Computed values

At the HSE06 level, GaPd2Pt [P4/mmm, #123] shows a volume of 15 Å³ per atom.
According to LDA, antiperovskite Ba3SnO [Pm-3m] (remark: without LO-TO splitting) has a highest zone-center phonon frequency of 188 cm⁻¹.
According to EAM (force field), TiAg2 [P6/mmm] has a lowest optical phonon at the zone centre (negative if imaginary) of -31.31 cm⁻¹.
According to PET-OMAD-S (machine-learned potential), rock salt aluminum nitride (+0.8% strain applied along the [111] axis) has a volume of 8 Å³ per atom. When unstrained AlN (P63mc) is measured, the volume is 10.43 Å³/atom (diffraction).